First-principles data

At the DFT-PBEsol level, zinc-blende gallium arsenide shows a polycrystalline shear modulus in the Voigt-Reuss-Hill approximation of 43.25 GPa, a Hill Young's modulus E_H of 107.5 GPa, a C11 of 109.7 GPa, a C12 of 49.52 GPa and a C44 of 55.16 GPa. As measured, it has a shear modulus of 46.6 GPa, a Young's modulus of 116 GPa, a C11 of 119 GPa (300 K), a C12 of 53.8 GPa (cubic, single crystal) and a C44 of 59.4 GPa (at room temperature, on a single crystal).